At the r2SCAN level, the Co-Be compound CoBe2 in Cmcm shows a calculated density of 5.16 g/cm³, an energy relative to competing phases of 2 meV atom⁻¹, an atomisation energy per atom of 4.33 eV/atom and a D(EF) of 0.30 per eV per atom.
According to HSE06, the magnesium indium selenide Mg3In2Se6 in R-3m has a computed direct band gap of 1.57 eV.
In the lab, ZnS (phase not stated) shows a Young's modulus of 74.5 GPa (CVD). In the lab, ZnS (sphalerite, F-43m) shows a shear modulus of 31.5 GPa (298 K, isotropic average). At the r2SCAN level, 4H-ZnS shows a modulus of rigidity of 36 GPa and a modulus of elasticity of 93 GPa.
According to r2SCAN, the (010) surface of CaAuIn2 in Cmcm has a work function of 3.22 eV.
At the r2SCAN+U level, the (01-12) surface of MgNi4O8 in R-3m (remark: may be polar) shows a surface energy σ of 1.18 J/m².
At the G0W0 from r2SCAN (with r2SCAN's spin-orbit coupling added) level, Mg2GaAsN4 in Pmn2_1 shows a computed min. direct gap (G0W0, incl. SOC) of 4.01 eV and a smallest vertical gap minus band gap by single-shot GW including spin-orbit effects of 0.02 eV.
According to r2SCAN, the Co-Ni compound Co3Ni13 in Amm2 has an average volume per atom of 10.6 Å³/atom.
According to r2SCAN, the (103) surface of Sr3Ag4Ga4 in Immm has a surface energy σ of 0.83 J/m².
When GaSe (P-6m2) is measured, the bulk modulus is 34 GPa (give or take 2, by compression). At the r2SCAN+D4 level, γ-GaSe in R3m shows a compression modulus of 30 GPa.
At the r2SCAN+rVV10, from the optical spectrum level, CuNb2Te4 in Pm shows a Drude plasma frequency of 2.19 eV.
According to r2SCAN, the (10-10) surface of Ca3Al3TaSi2O14 in P321 has an ionization energy of 6.68 eV.
According to r2SCAN+D4, Sb2TeS5 in Cmcm has a computed E_gap of 0.49 eV.